Computed values

Compound; Space group; Case; Functional; Remark; Result; experiment
tetragonal RuNb₂; I4/mmm; -; r²SCAN; -; "elastic constant C13 154.7 GPa; elastic constant C33 349.8 GPa; elastic constant C44 73.96 GPa; Poisson's ratio (Hill average) 0.368; longitudinal speed of sound in a polycrystal 5.732 km/s; transverse speed of sound in a polycrystal 2.615 km/s"; -
orthorhombic GaIn₃As₂Sb₂; Pmm2; -; r²SCAN; -; calculated band gap 0.00 eV; -
tetragonal Mo₃Ta; P4/nmm; -; r²SCAN; -; "resistivity from phonons at 300 K (in the basal plane) 4.431 μΩ cm; resistivity from phonons at 300 K (along c) 5.280 μΩ cm; electron-phonon coupling constant λ 0.199; electrons' mean free path at 300 K 23.32 nm"; -
FeCo4Pd; P3m1; on the lattice of FeCo4Ni; r²SCAN; without LO-TO splitting; highest zone-center phonon frequency 300 cm-1; -
Al2C; P63/mmc; -; r²SCAN; -; volume 13.1 Å³/atom; -
tetragonal CdIn₂Te₄ (cadmium indium telluride); I4̄2m; -; r²SCAN; -; volume 36.2 Å³/atom; CdIn2Te4 (I-4): volume 34.10 Å³/atom (diffraction)
monoclinic GaAlIn₂S₄; Cm; +1% biaxial strain in the (010) plane, other dimensions held; GGA-PBEsol; -; "lowest optical phonon at the zone centre (negative if imaginary) 19.44 cm⁻¹; mean electronic relative permittivity 9.080; long-wavelength refractive index (mean over directions) 3.013"; -
hexagonal ZnTiGe; P6̄m2; -; HSEsol; -; volume 14.7 Å³/atom; -
TaRuRhCu; Pmmm; -; AM05; -; formation energy -0.28 eV/atom; -
monoclinic ordered InP₀.₅As₀.₅; C2/m; -; PET-OMat-S (machine-learned potential); -; highest zone-centre vibration of the computed cell 208.8 cm⁻¹; -
trigonal SnAl₂Rh₂; P3̄m1; -; PET-OMat-S (machine-learned potential); -; "shear modulus (Hill average) 49.87 GPa; Young's modulus (Hill average) 133.2 GPa; elastic constant C11 206.9 GPa; elastic constant C12 93.73 GPa; elastic constant C13 98.08 GPa; elastic constant C33 217.3 GPa"; -
trigonal Cu₃KSe₂; P3̄m1; -; GGA-PBEsol; -; bulk modulus 19 GPa; -
orthorhombic MoTiSi₂; Pmm2; -; MS1; -; volume 14.5 Å³/atom; -
monoclinic ordered In₁.₅Ga₀.₅Te₅; Cm; -; mTASK; -; calculated band gap 1.32 eV; -
monoclinic Cd₂KCsSPo₂; Cm; +1.2% biaxial strain in the (001) plane; GGA-PBEsol; without LO-TO splitting; highest zone-center phonon frequency 305 cm-1; -
Cs3KH4; Cmmm; -; HSE; -; "shear modulus (Hill average) 7.54 GPa; Young's modulus (Hill average) 18.22 GPa; highest zone-centre vibration of the computed cell 749.4 cm⁻¹; Poisson's ratio (Hill average) 0.208; longitudinal speed of sound in a polycrystal 2.604 km/s; transverse speed of sound in a polycrystal 1.581 km/s"; -
orthorhombic Sn₂YLa; Amm2; -; LAK; -; formation energy -0.74 eV/atom; -
rhombohedral AlZr₂B₆; R3̄m; -; r²SCAN; -; "longitudinal speed of sound in a polycrystal 9.657 km/s; transverse speed of sound in a polycrystal 6.109 km/s; elastic Debye temperature 934.9 K"; -
Cd6PbTe7; R3m; -; HSE; -; calculated band gap 1.55 eV; -
tetragonal Al₄ScSb₅; I4̄; -; GGA-PBEsol; -; highest zone-centre vibration of the computed cell 299.1 cm⁻¹; -
Y3InAg2; P-3m1; -; LDA; -; volume 22.9 Å³/atom; -
monoclinic Li₂GeS₃ (lithium metathiogermanate); Cc; -; GGA-PBEsol; doubtful; hole mass (harmonic mean over directions) 0.768 m_e; -
orthorhombic PdSr₂O₄; Cmmm; -; r²SCAN+D3(BJ); -; mean electron effective mass 1.85 m_e; -
HfSiO4; I41/amd; +1.5% uniaxial strain along [001]; r²SCAN; without LO-TO splitting; highest zone-center phonon frequency 1012 cm-1; unstrained HfSiO4 (I41/amd): highest zone-centre phonon 1018 cm⁻¹ (Raman spectroscopy)